Simulation summary

DFT (r2SCAN) predicts that BaCu4As2 (space group R-3m) has a computed bandgap energy of 0.00 eV.

DD-r²SCANH with spin-orbit coupling gives Be2GeSiN4 (space group Pm, monoclinic) a computed bandgap energy of 6.80 eV.

DFT (PBE) predicts that Rh2VAl (space group Fm-3m, cubic) has a largest site-resolved magnetic moment of 1.13 μB, a μ_0M_s of 0.34 T, an absolute spin polarisation at the Fermi level of 70 % and an energy advantage of parallel spin alignment over the best alternative arrangement of 21 meV per magnetic atom.

DFT (r2SCAN) predicts that TlCuO3 (space group R3c, rhombohedral) has a D_calc of 9.50 g/cc and a cohesive energy of 3.55 eV per atom.

DFT (r2SCAN) gives CaCN2 (space group Pnnm) a net spin moment of 0.00 μB per atom.

DFT (r2SCAN) gives KPt2Ge2 (space group I4/mmm, tetragonal) an E_form of -0.47 eV per atom.

hybrid DFT (HSE06) gives BaInSe2Br (space group C222_1, orthorhombic) a computed direct band gap of 2.62 eV.

DFT (r2SCAN) gives Fe3PdB2 (space group Fmm2, orthorhombic) a volume per atom of 9.9 Å3/atom.

DFT (r2SCAN) predicts that antiperovskite Mn3RhN (space group Pm-3m) has an E_form of -0.51 eV per atom.

r²SCAN+rVV10 predicts that PdBr2Cl (space group Immm, orthorhombic) has a volume per atom of 24.0 Å3/atom.

r²SCAN+rVV10 predicts that KCu3Te2 (space group C2/m, monoclinic) has a D_calc of 5.86 g/cc, a ΔE vs. competing phases of 25 meV atom⁻¹ and a cohesive energy of 3.44 eV per atom.

hybrid DFT (HSE06) gives Zn3ScN3 (space group P6_3/mmc, hexagonal) a volume per atom of 11.4 Å3/atom.

r²SCAN+rVV10 predicts that ScCr2NbS6 (space group R-3, rhombohedral) has a net spin moment of 0.80 μB per atom.

DFT (r2SCAN) gives KLaScOsO6 (space group P1, triclinic) a volume per atom of 12.7 Å3/atom.

DFT (r2SCAN) gives LiAgSnF6 (space group P-31c, trigonal) a net spin moment of 0.00 μB per atom.

Measurements on FeF3 (R-3c) find a saturation magnetisation of 0.00402 T (300 K, weak ferromagnetic moment). Measurements on FeF3 (pyrochlore, Fd-3m) find an ordered moment of 3.32 μB (for Fe, neutron diffraction). PBE+U predicts that FeF3 (space group Immm, orthorhombic) has a largest site-resolved magnetic moment of 3.72 μB, a μ_0M_s of 0.00 T and an energy advantage of parallel spin alignment over the best alternative arrangement of -10 meV per magnetic atom.

DFT (r2SCAN) predicts that CsLi2Bi (space group Pmmn, orthorhombic) has a net spin moment of 0.00 μB per atom.

r²SCAN+U predicts that CoOF (space group Pnma) has a net spin moment of 0.00 μB per atom.

When SrV2O6 (Pnma) is measured, the volume is 12.49 Å³/atom (diffraction). r²SCAN+rVV10 gives SrV2O6 (space group C2/m, monoclinic) a volume per atom of 13.7 Å3/atom.

PBEsol+DMFT at 600 K with a fixed double counting, paramagnetic predicts that LaCo4B (space group P6/mmm, hexagonal) (double counting: fixed, kelvin: 600) has an Eg (DMFT, paramagnetic) of 0.0 eV, a correlation-induced mass enhancement calculated with DMFT of 2.3, a coefficient of the T-linear electronic heat capacity per formula unit in DMFT of 83.8 mJ/(mol K²), a largest long-lived local moment along one axis in paramagnetic DMFT of 1.2 μB and a largest instantaneous local magnetic moment along one axis from DMFT of 1.72 μB.

DFT (r2SCAN) gives Ba2ScOsO6 (space group R-3m) a volume per atom of 13.7 Å3/atom.

DFT (r2SCAN) gives PdPb2 (space group I4/mcm, tetragonal) a rigidity modulus of 19 GPa and a Young modulus of 53 GPa.

r²SCAN+rVV10 predicts that NaGdBr3Cl (space group P-1) (remark: the crystal is unstable) has an oxidative decomposition voltage relative to sodium metal of 3.49 V, a cathodic limit vs. Na of 1.41 V and an ESW width vs Na of 2.08 V.

hybrid DFT (HSE06) gives Mg3TeO6 (space group R3, rhombohedral) a computed direct band gap of 5.20 eV.